Crystal	System	experiment	Method	Result
L12 NbRh3	-	volume 14.43 Å³/atom (diffraction)	LDA	volume 14.0 Å3/atom
Nowotny–Juza LiZnAs	under biaxial strain of -2% in the (001) plane	-	PET-OMat-S+D3(BJ) (machine-learned potential)	average κL at room temperature 9.878 W/m-K; lattice thermal conductivity perpendicular to the c axis at room temperature 9.668 W/m-K; lattice thermal conductivity κL along c at room temperature 10.30 W/m-K; average κL at room temperature (isotopically pure) 10.14 W/m-K